Simulation summary

TcClF<sub>3</sub> [Pc] was studied in r2SCAN+rVV10, where its ΔH<sub>f</sub> equals -1.95 eV/atom.
When MnF2 (P42/mnm) is measured, the density is 3.98 g/cm³ (given as specific gravity). MnF<sub>2</sub> (manganous fluoride) [P-6m2] was studied in r2SCAN+U, where its theoretical density equals 3.33 g/cm3.
the Mo<sub>2</sub>Si (101) surface [I4/mcm] was studied in DFT-r2SCAN, where its surface energy σ equals 2.46 J/m².
Within DFT-HSE06, Cu2FeGaTe4 [P-4m2] is found to have a computed bandgap of 0.96 eV.
Tl<sub>6</sub>Se<sub>2</sub>S [C2/m] was studied in HSE06+D3, where its HSE06 bulk modulus equals 25 GPa, its G<sub>HSE06</sub> equals 10 GPa, its Young's modulus E from the HSE06 hybrid functional equals 27 GPa, its average sound velocity equals 1.19 km/s and its modulus of rigidity for the most compliant shear plane and direction equals 3.8 GPa.
Within r2SCAN+rVV10, RuVO5 [Cc] is found to have an average volume per atom of 10.3 Å3/atom.
Within r2SCAN+rVV10, CrMnAsF [P2<sub>1</sub>/m] is found to have a theoretical density of 5.94 g/cm3, a formation energy with respect to competing phases of 71 meV per atom, an E<sub>coh</sub> of 4.03 eV/atom and a D(E<sub>F</sub>) of 0.30 per eV per atom.
The (100) surface of CoBr2 [Pna21] was studied in r2SCAN+rVV10, where its ionization potential (IP) equals 6.84 eV.
As measured, CsCuHfS3 (Cmcm) has a band gap of 1.7 eV (powder, diffuse reflectance). CsCuHfS<sub>3</sub> [Cmcm] was studied in an optimally tuned hybrid with spin-orbit coupling, where its computed bandgap equals 2.06 eV.
Within DFT-r2SCAN, SrYSnSb<sub>3</sub> [P3m1] is found to have a ΔH<sub>f</sub> of -0.84 eV/atom.
Within DFT-r2SCAN, MgIn<sub>2</sub>SiN<sub>4</sub> [P2<sub>1</sub>/m] is found to have a magnetic moment per atom of 0.00 μB per atom.
Within DFT-r2SCAN, ScVGe [I4/mmm] is found to have a maximum atomic magnetic moment μ<sub>max</sub> of 1.81 Bohr magnetons, a saturation magnetization of 0.00 T, a magnitude of the spin polarisation P at the Fermi energy of 0.00 % and a min(E<sub>non</sub>-FM) − E<sub>FM</sub> of -159.6 meV per magnetic atom.
CaGe2Bi2 [P-1] was studied in DFT-r2SCAN, where its average volume per atom equals 28.1 Å3/atom.
Within DFT-r2SCAN, Mn3IrAl [P212121] is found to have a maximum atomic magnetic moment μ<sub>max</sub> of 3.84 Bohr magnetons, a saturation magnetization of 0.00 T, a magnitude of the spin polarisation P at the Fermi energy of 0.00 % and a min(E<sub>non</sub>-FM) − E<sub>FM</sub> of -160 meV per magnetic atom.
The (11-20) surface of Hf2Ti5 [R-3m] was studied in DFT-PBEsol, where its work function Φ equals 4.31 eV.
Within DFT-r2SCAN, Co<sub>6</sub>Pd<sub>3</sub>Se<sub>8</sub> [R-3m] is found to have a theoretical density of 6.81 g/cm3, a formation energy with respect to competing phases of 88 meV per atom, an E<sub>coh</sub> of 3.81 eV/atom and a D(E<sub>F</sub>) of 0.54 per eV per atom.